First-principles data

monoclinic In2Al2As3P (Pm); PBEsol; polycrystalline shear wave velocity 2.731 km/s; Debye temperature derived from elastic moduli 311.6 K
Al3As2P (P3m1); PBE; polycrystalline shear wave velocity 3.626 km/s; Debye temperature derived from elastic moduli 424.1 K
hexagonal CaNi5 (P6/mmm); PBE; polycrystalline shear wave velocity 3.133 km/s; Debye temperature derived from elastic moduli 432.7 K
hcp Al, started as hcp; PBE+D3(BJ)-ATM; polycrystalline shear wave velocity 2.995 km/s; Debye temperature derived from elastic moduli 398.7 K; vs measured: Al (fcc, Fm-3m): Debye temperature = 394 K (mean value); Al (phase not stated): transverse speed of sound = 3.04 km/s (rolled, isotropic)
K2AgInCl6 (Fm-3m); PBE (remark: doubtful); polycrystalline shear wave velocity 1.490 km/s; Debye temperature derived from elastic moduli 163.4 K
monoclinic ordered Ge0.25Sn0.75O2 (C2/m); PBEsol; polycrystalline shear wave velocity 3.780 km/s; Debye temperature derived from elastic moduli 557.0 K
trigonal NbSiC2 (P3m1), P3m1 order with 38% unlike pairs; PET-OMAD-S (machine-learned potential); polycrystalline shear wave velocity 3.722 km/s; Debye temperature derived from elastic moduli 540.6 K
HfCoNiSi2 (P42/mmc); MACE-MPA-0 (machine-learned potential); polycrystalline shear wave velocity 3.180 km/s; Debye temperature derived from elastic moduli 442.6 K
Cu (Fm-3m); LDA; polycrystalline shear wave velocity 2.514 km/s; Debye temperature derived from elastic moduli 381.4 K; vs measured: transverse speed of sound = 2325 m/s, or 2.325 km/s (fcc), Debye temperature = 343 K (calorimetric, low temperature)
cubic PbTiO3 (Pm-3m), started as Pm-3m; LDA; polycrystalline shear wave velocity 3.510 km/s; Debye temperature derived from elastic moduli 512.7 K; vs measured: PbTiO3 (P4mm): Debye temperature = 337 K (polycrystal, calorimetric, specific heat)
cubic ordered Sn0.5Ge0.5 (F-43m); PBEsol; polycrystalline shear wave velocity 2.337 km/s; Debye temperature derived from elastic moduli 252.9 K
SnSi7 (I-42m); r2SCAN+rVV10; polycrystalline shear wave velocity 4.458 km/s; Debye temperature derived from elastic moduli 528.0 K